Simulation summary

Within PET-OMAD-S (machine-learned potential), ordered SrMgSi$_{0.5}$Ge$_{0.5}$ [P4mm, No. 99] (-2.25% strain applied along the [110] axis) is found to have a cell volume per atom of 24.9 Å³ per atom.
Within HSE, ordered Sc$_{0.5}$Ga$_{0.5}$N [Cm, No. 8] (-1% strain applied along the [010] axis) (remark: without LO-TO splitting) is found to have a top zone-centre optical mode of 714 cm⁻¹.
CsHgInCl6 [P312] was studied in DFT-LDA, where its second-order elastic constant C$_{33}$ equals 18.27 GPa, its second-order elastic constant C$_{44}$ equals 8.39 GPa, its ν$_{VRH}$ equals 0.378, its longitudinal wave velocity of the polycrystalline aggregate equals 2.642 km s⁻¹, its S-wave velocity of the polycrystalline material equals 1.169 km s⁻¹ and its elastic Debye temperature θ$_{D}$ equals 123.8 K.
Ta5VC6 [P-3m1] was studied in DFT-LDA, where its N(E) within ~0.4 eV of E$_{F}$ equals 0.365 states/eV per atom.
Within HSE, In$_{2}$AlN$_{3}$ [P3m1, No. 156] is found to have a calculated direct band gap of 1.413 eV.
SrSiN$_{2}$ [I-42d, No. 122] was studied in HSE, where its crystallographic density D$_{x}$ equals 4.561 g/cm³, its mean nearest-neighbor separation equals 1.965 angstrom, its lattice parameter a equals 5.402 angstrom, its c lattice constant equals 7.172 angstrom and its mean bond length between the Si site and its 4 nearest neighbours equals 1.752 angstrom.
BaAg2SiS2Te2 [C2] (+2.4% biaxial strain in the (001) plane) was studied in r²SCAN, where its ΔE vs. the undeformed cell equals 4.004 meV per atom and its direction-averaged in-plane stress σ$_{ip}$ (positive for tension) equals 0.942 GPa.
Al$_{4}$NP$_{3}$ [Amm2, No. 38] was studied in r²SCAN, where its formation energy from the elements equals -0.73 eV per atom.
WFe$_{3}$ [Pm-3m, No. 221] was studied in OFR2, where its N(E) within ~0.2 eV of E$_{F}$ equals 0.890 states/eV per atom, its average Fermi velocity equals 3.408 10⁵ m/s, its spin polarization near E$_{F}$ equals -33.17 % and its largest atomic spin magnetic moment equals 0.854 μB.
Within HSE, ordered Ge$_{0.75}$Si$_{0.25}$C [Pm, No. 6] is found to have a calculated band gap of 0.00 eV.
Within r²SCAN, NbAgRu [P63/mmc] (on the lattice of NbCuAg) is found to have a N(E) within ~0.2 eV of E$_{F}$ of 1.054 states/eV per atom.
Within r2SCAN+D3(BJ), AsSe$_{2}$ [C2/m, No. 12] is found to have a frequency of the lowest Γ-point optical mode (negative values denote imaginary frequencies) of -79.31 cm⁻¹.
Within HSE, ScHfCu$_{4}$ [P4/mmm, No. 123] (remark: without LO-TO splitting) is found to have a top zone-centre optical mode of 247 cm⁻¹.
La$_{3}$PdAl$_{3}$Si$_{2}$ [P-62m, No. 189] was studied in DFT-LDA, where its formation energy from the elements equals -0.71 eV per atom.
Within GGA-PBEsol, InGaSSe$_{2}$ [Cc, No. 9] is found to have a cell volume per atom of 30.0 Å³ per atom.
Within DD-RSH-CAM, Li2SnF6 [P-31m] is found to have a calculated direct band gap of 12.39 eV.
SrPdH$_{4}$ [Immm, No. 71] was studied in HSE, where its calculated band gap equals 2.34 eV.
Within GAM, WPtRh [P4/nmm, No. 129] is found to have a formation energy from the elements of -0.02 eV per atom.
Cd$_{5}$HgS$_{4}$Se$_{2}$ [C2, No. 5] was studied in HSE06+D3(BJ), where its calculated band gap equals 1.60 eV.
ordered Cd$_{0.75}$Hg$_{0.25}$SbAs [R3m, No. 160] (ε$_{biax}$ = +3% in the (0001) plane) was studied in AM05, where its cell volume per atom equals 25.5 Å³ per atom.
NaGeP [P3m1, No. 156] was studied in DFT-LDA, where its calculated direct band gap equals 1.243 eV.
ordered Cs$_{0.5}$K$_{0.5}$O [C2/c, No. 15] was studied in GGA-PBEsol, where its cell volume per atom equals 22.1 Å³ per atom.
Within r2SCAN+rVV10, HgMnSe$_{2}$ [R3m, No. 160] (remark: not the ground state) is found to have a N(E) within ~0.2 eV of E$_{F}$ of 0.027 states/eV per atom, a spin polarization near E$_{F}$ of 84.02 % and a largest atomic spin magnetic moment of 4.521 μB.
Within LDA (VWN), ordered SnS$_{0.5}$Se$_{1.25}$Te$_{0.25}$ [P3m1, No. 156] is found to have a N(E) within ~0.4 eV of E$_{F}$ of 0.185 states/eV per atom.
Within GGA-PBEsol, ZrRu$_{4}$Al$_{3}$ [P4/mmm, No. 123] is found to have a cell volume per atom of 14.1 Å³ per atom.
LaGaF$_{6}$ [Fm-3m, No. 225] was studied in GGA-PBEsol, where its direction-averaged optical dielectric constant equals 2.080, its directionally averaged long-wavelength refractive index equals 1.442 and its optical anisotropy Δn (n$_{e}$ − n$_{o}$) equals 0.000.
wurtzite ZnTe [P63mc] (+3.6% shear strain between [11-20] and [0001]) was studied in MS0, where its calculated direct band gap equals 1.492 eV. Measurements on ZnTe (P63mc) find a band gap of 2.3 eV (nanostructure, micro-photoluminescence of single nanowires at room temperature).
MgGa$_{4}$O$_{7}$ [C2/c, No. 15] was studied in r²SCAN, where its lattice parameter a equals 12.58 angstrom, its b equals 8.856 angstrom, its c lattice constant equals 5.471 angstrom, its crystallographic density D$_{x}$ equals 4.683 g/cm³, its mean nearest-neighbor separation equals 1.844 angstrom and its conventional-cell β equals 105.0 °.
NaCl-type strontium monoxide (+0.75% strain applied along the [001] axis) was studied in DFT-LDA, where its cell volume per atom equals 16.3 Å³ per atom. When unstrained SrO (Fm-3m) is measured, the volume is 17.19 Å³/atom (298 K, diffraction).
Within r2SCAN+D3(BJ), CuC$_{4}$N$_{3}$ [Ima2, No. 46] (remark: doubtful: it relaxed to a cell whose proportions differ from the given one's by over 8%; without LO-TO splitting) is found to have a top zone-centre optical mode of 2297 cm⁻¹.
Within optB88-vdW, SrPbCl4 [P4/mmm] is found to have a second-order elastic constant C$_{13}$ of 22.71 GPa, a second-order elastic constant C$_{33}$ of 69.83 GPa, a second-order elastic constant C$_{44}$ of 7.58 GPa, a ν$_{VRH}$ of 0.355, a longitudinal wave velocity of the polycrystalline aggregate of 3.627 km s⁻¹ and a S-wave velocity of the polycrystalline material of 1.722 km s⁻¹.
Within GGA-PBEsol, Sc$_{2}$MgSe$_{4}$ [R3m, No. 160] is found to have an effective mass of electrons of 1.15 m0.